* O8 Ti3 V1 in Immm, (010) slab, 9.7 Å film: HSE06 maximum local spin moment 0.854 μB
* Ba5Cr5O14 in P-3m1: r2SCAN+rVV10 (remark: not the ground state) maximum local spin moment 2.376 μB [observed: ordered moment = 0.9 μB (5-layer polytype, for Cr, 5 K, neutron powder diffraction)]
* Fe1 O3 Sr2 in Immm, (010) slab, 7.6 Å film: r2SCAN maximum local spin moment 3.410 μB
* Fe1 La3 O6 in Cmc2$_1$: LDA maximum local spin moment 3.894 μB
* NiCu2Al2, (0001) film, about 10 Å thick (on the ordered crystal's own axes), with Mg for the outermost Al: LDA (remark: doubtful) maximum local spin moment 0.000 μB
* Mg2 Ni1 O3 in P-3m1: r2SCAN maximum local spin moment 1.667 μB
* Cs1 Hg1 Nd1 Se3 in Cmcm: MS0 maximum local spin moment 2.623 μB
* Mo3VTe8 in Pmm2: HSE03 (remark: doubtful) maximum local spin moment 1.736 μB
* chalcopyrite AgInS$_2$, tantalum at the silver position (Ta$_\text{Ag}$), 1 in 10: DSH maximum local spin moment 1.240 μB
* VGaO3 in P63/mmc, (10-10) surface, 8.2 Å film: HSE06 maximum local spin moment 1.703 μB
* perovskite ScCrO$_3$, (001) slab, 7.5 Å film: HISS (remark: not the ground state) maximum local spin moment 2.591 μB
* 1T-Li$_2$NiO$_2$, (0001) slab, 4.9 Å film: WC maximum local spin moment 1.533 μB
* NiCO5 in P1: DD-r2SCANH maximum local spin moment 1.677 μB
* EuVO4, (001) film, about 11 Å thick, with Se for the outermost O: HSE06 (remark: doubtful: the run may have ended in a false, metastable or unconverged electronic or spin state) maximum local spin moment 6.396 μB
* Co1 F3 Fr1 in P6$_3$/mmc: TASK maximum local spin moment 2.747 μB
* pyrochlore Y$_2$V$_2$O$_7$: HSE06 maximum local spin moment 0.890 μB
* Cl1 N1 U1 in P4/nmm, (100) slab, 3.8 Å film: PBEsol maximum local spin moment 1.504 μB
* 1T-SnSe2 in P-3m1, Co substituting for Sn, 1 in 9: r2SCAN0 maximum local spin moment 0.527 μB
* InVO4, (001) film, about 7 Å thick, with Se for the outermost O: PBEsol (remark: doubtful) maximum local spin moment 0.748 μB
* Bi3 Fe3 O12 Pb1 Ti1 in P1: PBEsol (remark: not the ground state) maximum local spin moment 3.669 μB
* F8 Ni2 Sr1 Zn1 in Cmmm, (010) slab, 10.5 Å film: PBEsol maximum local spin moment 1.675 μB
* Mn1 S4 Y2 in Cmc2$_1$: r2SCAN (remark: not the ground state) maximum local spin moment 4.472 μB
* LiNbO3-type MgTiO$_3$ in R3c, chromium at the titanium position (Cr$_\text{Ti}$), 1 in 8: PBEsol (remark: doubtful: differences from other cells or methods may come from unequal k-meshes, smearings or other settings) maximum local spin moment 1.651 μB
* K4 O5 Rh1 in I4: r2SCAN+rVV10 maximum local spin moment 1.254 μB